With PET-MAD-S 1.6 (machine-learned potential), we obtain for Sn3Si in P3m1 a formation enthalpy of 0.13 eV atom⁻¹.
With PET-OMat-S (machine-learned potential), we obtain for Li₂AuBi in Fm3̄m, no. 225 a formation enthalpy of -0.42 eV atom⁻¹.
Calculations on rutile HfO₂ with WC (remark: doubtful: it includes the strain energy of another functional's geometry) yield a formation enthalpy of -3.59 eV atom⁻¹. Experimentally, HfO2 (phase not stated) has a formation enthalpy of -1120 kJ/mol, or -3.87 eV/atom (298 K).
Calculations on TiRuIrAl in P4mm, no. 99 with PET-MAD-S 1.6 (machine-learned potential) yield a formation enthalpy of -0.99 eV atom⁻¹.
With PBE, we obtain for TaPtNi₂Si₄ in Pm, no. 6 (remark: doubtful: it includes the strain energy of another functional's geometry) a formation enthalpy of -0.34 eV atom⁻¹.
Calculations on Co₂SSe in P4mm, no. 99 with rev-vdW-DF2 yield a formation enthalpy of -0.39 eV atom⁻¹.
Calculations on a sheet of CdCl2 with PET-MAD-S 1.6 (machine-learned potential) yield a formation enthalpy of -1.37 eV atom⁻¹.
Calculations on HfZrMoN₃ in P3m1, no. 156 with SevenNet-0 (machine-learned potential) yield a formation enthalpy of -1.22 eV atom⁻¹.
Calculations on CrTaN₂ in P4/mmm, no. 123 (FM state) with LDA yield a formation enthalpy of -1.29 eV atom⁻¹.
With PBE+U, we obtain for Ba₅V₅O₁₄ in P3̄m1, no. 164 a formation enthalpy of -2.87 eV atom⁻¹.
With PBEsol, we obtain for PdAu in Fd-3m a formation enthalpy of -0.05 eV atom⁻¹.
Calculations on Fe2Ge in P63/mmc with PBEsol yield a formation enthalpy of -0.09 eV atom⁻¹.
With PBE, we obtain for HfZr₂NbN₄ in Cmmm, no. 65 (remark: doubtful: it includes the strain energy of another functional's geometry) a formation enthalpy of -1.66 eV atom⁻¹.
With PET-OMat-S (machine-learned potential), we obtain for MnFePdNi₉ in Amm2, no. 38 a formation enthalpy of -0.06 eV atom⁻¹.
Calculations on Hf₂GeSiO₈ in I4̄, no. 82 with PBE yield a formation enthalpy of -2.89 eV atom⁻¹.
Calculations on Sc₂GeTe₄ in R3m, no. 160 with LDA yield a formation enthalpy of -0.91 eV atom⁻¹.
With PET-OMat-S (machine-learned potential), we obtain for MnCd₃ in P4/mmm, no. 123 (remark: doubtful: it relaxed to a cell whose proportions differ from the given one's by over 8%) a formation enthalpy of 0.16 eV atom⁻¹.
With PET-OMat-S (machine-learned potential), we obtain for HfMo₂CN₂ in P3m1, no. 156 a formation enthalpy of -0.56 eV atom⁻¹.
Calculations on GaAl4As4Sb in R3m with PBEsol yield a formation enthalpy of -0.35 eV atom⁻¹.
With PBEsol, we obtain for Mg₂SnSiSb₄ in I4̄, no. 82 a formation enthalpy of -0.06 eV atom⁻¹.
Calculations on Sc₅Pb₃ in P6₃/mcm, no. 193 with PBE yield a formation enthalpy of -0.47 eV atom⁻¹. Measurements on Sc5Pb3 (P63/mcm) find a formation enthalpy of -490.4 kJ/mol (high-temperature direct synthesis calorimetry).
Calculations on BaSi₂ in P6/mmm, no. 191 with PBEsol yield a formation enthalpy of -0.39 eV atom⁻¹. When BaSi2 (Pnma) is measured, the formation enthalpy is -140 kJ/mol, or -0.484 eV/atom (powder, Knudsen effusion vapour pressures).
With MACE-MPA-0 (machine-learned potential), we obtain for Al₄PAs₃ in I4̄2m, no. 121 a formation enthalpy of -0.52 eV atom⁻¹.
With r2SCAN, we obtain for HfVS₄ in P2₁/m, no. 11 a formation enthalpy of -1.28 eV atom⁻¹.